DFT results

CuNi3O4 (space group Cmmm) by r2SCAN+U (remark: the magnetic order is undecided) -> magnetic moment per atom 0.0 Bohr magnetons per atom
TiSBr (space group P3m1) by r2SCAN+rVV10 (remark: the magnetic order is undecided) -> magnetic moment per atom 0.3 Bohr magnetons per atom
beryllium chromium nitride BeCrN$_2$ (space group P6$_3$mc, no. 186) by r²SCAN -> magnetic moment per atom 0.0 Bohr magnetons per atom
Fe3O5 (space group P-1) by r2SCAN+U -> magnetic moment per atom 0.1 Bohr magnetons per atom
gadolinium copper gold germanide Gd$_2$CuAuGe$_2$ (space group Cm, no. 8) by r²SCAN -> magnetic moment per atom 1.2 Bohr magnetons per atom
potassium barium iron arsenide KBaFe$_4$As$_4$ (space group Cmmm, no. 65) by r²SCAN -> magnetic moment per atom 0.0 Bohr magnetons per atom
YSc(BO$_3$)$_2$ (space group R$\bar{3}$, no. 148) by r²SCAN -> magnetic moment per atom 0.0 Bohr magnetons per atom
TlVCl3 (space group Pnma) by r2SCAN+U -> magnetic moment per atom 0.0 Bohr magnetons per atom
LaAgAu intermetallic (space group Cmcm, no. 63) by r²SCAN -> magnetic moment per atom 0.0 Bohr magnetons per atom
cesium thallium chloride Cs$_2$TlCl$_3$ (space group P$\bar{3}$m1, no. 164) by r2SCAN+rVV10 -> magnetic moment per atom 0.0 Bohr magnetons per atom
Au2Pb (space group Fd-3m) by r²SCAN -> magnetic moment per atom 0.0 Bohr magnetons per atom
neodymium osmium boride NdOs$_2$B$_2$ (space group Fddd, no. 70) by PBE (remark: 4f moments left out) -> magnetic moment per atom 0.0 Bohr magnetons per atom
FeF$_3$ (iron(III) fluoride) (space group Pm$\bar{3}$m, no. 221) by r2SCAN+U -> magnetic moment per atom 0.0 Bohr magnetons per atom
K$_2$Pb$_2$Si$_2$O$_7$ (space group P$\bar{3}$, no. 147) by PBE -> magnetic moment per atom 0.0 Bohr magnetons per atom
lutetium vanadium germanide LuVGe (space group I4/mmm, no. 139) by r²SCAN -> magnetic moment per atom 0.0 Bohr magnetons per atom
neodymium manganese cobalt boride NdMnCo$_3$B (space group P6/mmm, no. 191) by r²SCAN (remark: 4f moments left out) -> magnetic moment per atom 0.0 Bohr magnetons per atom
gadolinium tungsten boride GdWB$_2$ (space group Pnma, no. 62) by r²SCAN -> magnetic moment per atom 1.8 Bohr magnetons per atom
cesium lead tin iodide Cs$_2$PbSnI$_6$ (space group Fm$\bar{3}$m, no. 225) by r2SCAN+rVV10 -> magnetic moment per atom 0.0 Bohr magnetons per atom
RbY$_2$SbS$_5$ (space group C2/m, no. 12) by r2SCAN+rVV10 -> magnetic moment per atom 0.0 Bohr magnetons per atom
Mo$_3$Se$_2$I$_2$ (space group R3, no. 146) by r²SCAN -> magnetic moment per atom 0.0 Bohr magnetons per atom
YB$_{12}$ (yttrium dodecaboride) (space group Fm$\bar{3}$m, no. 225) by PBE -> magnetic moment per atom 0.0 Bohr magnetons per atom
TiTeI (space group P$\bar{3}$m1, no. 164) by rev-vdW-DF2 (remark: the magnetic order is undecided) -> magnetic moment per atom 0.3 Bohr magnetons per atom
lithium titanium oxide Li$_4$Ti$_3$O$_8$ (space group C2, no. 5) by r²SCAN -> magnetic moment per atom 0.0 Bohr magnetons per atom
potassium zinc antimonide KZnSb (space group P2$_1$3, no. 198) by r²SCAN -> magnetic moment per atom 0.0 Bohr magnetons per atom
LiSb(BO$_3$)$_2$ (space group R$\bar{3}$, no. 148) by PBEsol -> magnetic moment per atom 0.0 Bohr magnetons per atom
osmium bismuth bromide OsBi$_4$Br$_2$ (space group C2/m, no. 12) by r2SCAN+rVV10 -> magnetic moment per atom 0.0 Bohr magnetons per atom
LiNi2RhO6 (space group Cm) by r²SCAN -> magnetic moment per atom 0.0 Bohr magnetons per atom
P$_4$S$_{10}$ (phosphorus pentasulfide) (space group R3, no. 146) by r2SCAN+D4 -> magnetic moment per atom 0.0 Bohr magnetons per atom
lanthanum magnesium arsenide LaMg$_3$As$_3$ (space group R3m, no. 160) by r2SCAN+rVV10 -> magnetic moment per atom 0.0 Bohr magnetons per atom
cesium manganese chloride Cs$_2$MnCl$_6$ (space group Fm$\bar{3}$m, no. 225) by r2SCAN+rVV10 -> magnetic moment per atom 0.0 Bohr magnetons per atom
iron copper antimonide FeCuSb (space group P4/nmm, no. 129) by PBE -> magnetic moment per atom 0.8 Bohr magnetons per atom [measured: saturation moment per atom 0.5667 μB (polycrystal, 2 K, SQUID magnetometry)]
calcium zinc germanide Ca$_3$Zn$_5$Ge (space group C2/m, no. 12) by r²SCAN -> magnetic moment per atom 0.0 Bohr magnetons per atom